Computed values

Cu4ZnHgGe2S2Se6 (Cm), -1.5% biaxial strain in the (001) plane by GGA-PBEsol → atomic volume 21.0 Å³ per atom
rhombohedral PtTi (R-3m) by GGA-PBEsol → atomic volume 15.3 Å³ per atom; vs lab value: PtTi (Pm-3m): volume 16.26 Å³/atom (diffraction)
orthorhombic CH3Cl3Sn (Pnma), at 2 GPa by rVV10 → atomic volume 16.8 Å³ per atom; vs lab value: CH3Cl3Sn (Pnma) at ambient pressure: volume 20.38 Å³/atom (293 K, diffraction)
Ag6HgGa (P4/mmm) by GGA-PBEsol → atomic volume 17.0 Å³ per atom
orthorhombic Ti3Pd2PtGe2Si (Amm2) by MS-B86bl → atomic volume 15.2 Å³ per atom
Sr4MgO5 (I4/mmm) by HSE06 → atomic volume 16.0 Å³ per atom
orthorhombic PdO2F (C2221) by PET-OMat-S (machine-learned potential) → atomic volume 12.3 Å³ per atom
Ba2CaScTi2O9 (P-3m1) by HSEsol → atomic volume 12.5 Å³ per atom
hexagonal TiPdAl (P63/mmc) by r²SCAN → atomic volume 15.2 Å³ per atom
tetragonal In2CS (I-42d), +3% uniaxial strain along [110] by GGA-PBEsol → atomic volume 20.6 Å³ per atom
rhombohedral CoPd (R-3m), at 9 GPa by GGA-PBEsol → atomic volume 12.3 Å³ per atom
W3CrB4 (Imm2), +1.5% uniaxial strain along [100] by GGA-PBEsol → atomic volume 9.9 Å³ per atom
orthorhombic In3B3PSb5 (Pmm2) by GGA-PBEsol → atomic volume 20.7 Å³ per atom
L21 ScCo2Sn by MACE-MPA-0 (machine-learned potential) → atomic volume 14.8 Å³ per atom; vs lab value: volume 14.81 Å³/atom (diffraction)
orthorhombic Zn2InSb2 (Fmm2) by GGA-PBEsol → atomic volume 24.8 Å³ per atom
TlSe-type InGaSe2 (I4/mcm), at 2 GPa by r²SCAN → atomic volume 24.6 Å³ per atom